1. LaOsP in P4/nmm, No. 129: DFT (PBE) formation energy -0.8 eV per atom
2. Bi₂InO₆ in P4₂/mnm, No. 136: r2SCAN meta-GGA formation energy -1.2 eV per atom
3. BaCmF6 in C2: r2SCAN meta-GGA volume 15 Å³ per atom
4. CsGdZnSe₃ in Cmcm, No. 63: r2SCAN+rVV10 bulk modulus 28 GPa
5. Au₃SbS₃ in R3c, No. 161: r2SCAN meta-GGA shear modulus 14 GPa, Young's modulus 37 GPa
6. defect chalcopyrite HgIn₂Te₄: a Pourbaix diagram (r2SCAN+rVV10, with tabulated energies of ions and oxides) largest share of its atoms other than O and H that dissolve or leave as gas at pH 1 from −0.7 to 0.7 V 100 %, volume of the solids with oxygen that it turns into where it is least stable at pH 1 from −0.7 to 0.7 V, over its own 0.0, largest driving force to decompose in water at pH 1 from −0.7 to 0.7 V 1.08 eV per atom
7. BiOCl in R3̄m, No. 166, (011̄8) facet: r2SCAN+rVV10 surface energy 0.2 J/m²
8. HfBeSi in P6₃/mmc, No. 194: DFT (PBE) density 8.43 g/cm³, cohesive energy 5.55 eV/atom, states at Fermi level 0.13 per eV per atom
9. CsGaCl₄ in I4̄, No. 82: optB86b-vdW volume 30 Å³ per atom [experiment: CsGaCl4 (Pnma): volume 31.91 Å³/atom (diffraction)]
10. LiBi3O4Br2 in Amm2: r2SCAN+rVV10 density 7.59 g/cm³, energy above competing phases -48 meV/atom
11. Th₃O₄S₂ in P4/nmm, No. 129: the Wannier-Mott model (on r2SCAN's masses and permittivity) (remark: by the Wannier-Mott model) theoretical binding energy of the exciton that the optical gap counts 0.11 eV
12. TlTaSe₃ in P6₃mc, No. 186: HSE06 hybrid DFT volume 28 Å³ per atom